Calculated properties

1. SrHfZn<sub>2</sub>Cd<sub>2</sub>Sb<sub>4</sub> in P2/m, No. 10: DFT-PBEsol mean nearest-neighbour (NN) distance of zinc for a coordination number of 6 2.761 Å, mean nearest-neighbour (NN) distance of cadmium for a coordination number of 6 2.954 Å
2. PdNiGe<sub>2</sub> (010) in Pmc2<sub>1</sub>, No. 26, d<sub>slab</sub> = 11.9 Å: DFT-PBE E<sub>vac</sub> − E<sub>F</sub> 4.26 eV
3. VNiSi (110) in F-43m, No. 216, d<sub>slab</sub> = 7.8 Å: WC IP 4.65 eV
4. Zn3Al2N4 in C2/c: DFT-r2SCAN V/N 13.8 Å³ per atom
5. B20 MnSi (001) in P2<sub>1</sub>3, No. 198, d<sub>slab</sub> = 6.7 Å: DFT-PBEsol net magnetic moment μ 0.85 μB per atom
6. GeSi2N4 in Pm: GFN1-xTB (tight binding) hole conductivity effective mass (directional harmonic mean) 1.958 m0
7. Mg<sub>2</sub>ZnO<sub>3</sub> in C2/c, No. 15, substitutional In impurity at the Zn site, 1 out of 6: DFT-PBEsol computed widest gap in the density of states around E<sub>F</sub> 2.007 eV, computed energy gap between occupied and unoccupied states 0.000 eV
8. Ge<sub>3</sub>SiO<sub>8</sub> in Immm, No. 71: HSE06@PBE computed widest gap in the density of states around E<sub>F</sub> 3.747 eV, computed energy gap between occupied and unoccupied states 3.747 eV
9. ZnCl<sub>2</sub> in R-3m, No. 166: PET-OMat-S+D3(BJ) (machine-learned potential) V/N 21.3 Å³ per atom; vs expt.: ZnCl2 (P21/c): volume 25.33 Å³/atom (diffraction)
10. Ni<sub>2</sub>AlSb in Pmn2<sub>1</sub>, No. 31: DFT-PBE near-Fermi-level density of states (DOS, window half-width ≈ 0.2 eV) 0.359 states/eV per atom
11. NaSrAs in P-62m, No. 189, neutral vacancy on the Na sublattice, supercell size: 27 atoms: HSE06+D3(BJ) computed widest gap in the density of states around E<sub>F</sub> 1.343 eV, computed energy gap between occupied and unoccupied states 0.206 eV, maximum local spin moment 0.112 μB
12. Ba3SrBiSb in Imm2: DFT-PBEsol V/N 41.5 Å³ per atom
13. Pt2Mo-type VNi<sub>2</sub> (010) in Immm, No. 71, d<sub>slab</sub> = 5.3 Å: DFT-r2SCAN net magnetic moment μ 0.59 μB per atom
14. wurtzite GaP in P63mc, (11-20) surface, 7.6 Å film: DFT-PBEsol (remark: doubtful: it includes the strain energy of another functional's geometry) specific surface energy 0.80 J/m²; vs expt.: GaP (F-43m): surface energy 1.5 J/m² (single crystal, (110) face, indentation bend fracture)
15. In<sub>3</sub>GaP<sub>4</sub> in P-43m, No. 215, substitutional Te impurity at the P site, x_Te = 25%: DFT-r2SCAN a-axis lattice constant 6.012 Å, mean distance between the dopant and its 4 nearest neighbours 2.871 Å, volume change per atom 11.89 %
16. NiO<sub>8</sub>Cl<sub>2</sub> in R-3, No. 148: rev-vdW-DF2 net magnetic moment μ 0.18 μB per atom
17. Mg2GeSiN4 in Pc, neutral Ge-on-Si antisite, 32-atom cell, from the pure elements: revPBE+D3(BJ) (remark: doubtful: it includes the strain energy of another functional's geometry) formation energy 2.56 eV
18. Ag5PS4I2 in Amm2: DFT-PBEsol computed bandgap 0.96 eV
19. Al<sub>5</sub>P<sub>4</sub>As (100) in I-4, No. 82, d<sub>slab</sub> = 17.6 Å: revPBE electron affinity 4.45 eV
20. ZnLa<sub>2</sub>P<sub>2</sub>Te in P-6m2, No. 187: RPBE computed bandgap 1.25 eV
21. triclinic RuP<sub>4</sub> (001), d<sub>slab</sub> = 18.6 Å: DFT (LDA) electron affinity 4.95 eV
22. BiAs (100) in C2/m, No. 12, d<sub>slab</sub> = 3.6 Å: DFT-PBEsol avg. NN distance r<sub>NN</sub> 2.728 Å, extent of the slab's atomic coordinates along the surface normal 1.643 Å, closest atom–atom distance 2.645 Å
23. Ni2GeSi in Pmc21, (010) surface, 16.9 Å film: DFT-PBEsol avg. NN distance r<sub>NN</sub> 2.284 Å, extent of the slab's atomic coordinates along the surface normal 15.43 Å, closest atom–atom distance 2.214 Å
24. Al<sub>5</sub>PSb<sub>2</sub>As<sub>2</sub> in Cm, No. 8: PET-OMat-S (machine-learned potential) longitudinal wave velocity of the polycrystalline aggregate 5.452 km s⁻¹, transverse acoustic velocity v<sub>T</sub> in polycrystalline form 3.124 km s⁻¹, Debye temperature from elastic constants 351.4 K
25. NiFe, (110) film, about 10 Å thick, with Al for the outermost Fe: DFT-PBEsol (remark: doubtful) DOS spin polarization near E<sub>F</sub> -29.54 %
26. Ti2VC3 in Immm, (001) surface, 18.0 Å film: DFT-r2SCAN E<sub>vac</sub> − E<sub>F</sub> 3.51 eV
27. TiNbAl<sub>6</sub> in P4/mmm, No. 123: vdW-DF-C09 near-Fermi-level density of states (DOS, window half-width ≈ 0.4 eV) 0.327 states/eV per atom
28. In<sub>3</sub>Ga<sub>2</sub>P<sub>3</sub>As<sub>2</sub> in Cm, No. 8: PET-MAD-S 1.6 (machine-learned potential) formation energy -0.40 eV atom⁻¹
29. InSe in R3m, No. 160, 2D sheet, 3-layer-thick film: PBEsol+D3 IP 5.46 eV
30. Sn<sub>2</sub>GeSi (001) in C2/m, No. 12, H-terminated 7.5 Å slab: PBE+D3 computed bandgap 0.74 eV
31. Na<sub>2</sub>LaLuO<sub>4</sub> in I-4m2, No. 119: DFT-PBE (remark: doubtful) ν (Hill average) 0.292, transverse acoustic velocity v<sub>T</sub> in polycrystalline form 2.744 km s⁻¹, Debye temperature from elastic constants 372.7 K
32. InGaS<sub>3</sub> in R32, No. 155: PET-MAD-S 1.6 (machine-learned potential) (remark: without LO-TO splitting) highest optical phonon frequency at Γ 361 cm⁻¹